Calculated properties

Crystal, Space group, experiment, Method, Result
half-Heusler ScAuSn, F-43m, a = 6.419 Å (MgAgAs type), r2SCAN, a 6.470 Å; mass density 8.846 g/cc; average nearest-neighbour interatomic distance 2.801 Å
LiScS2, R-3m, a = 3.687 Å (powder diffraction), PBEsol, a 3.646 Å; unit-cell edge length c 17.98 Å; mass density 2.792 g/cc; average nearest-neighbour interatomic distance 2.571 Å; min. S–1NN distance 2.557 Å; longest S bond length in the first coordination shell 2.611 Å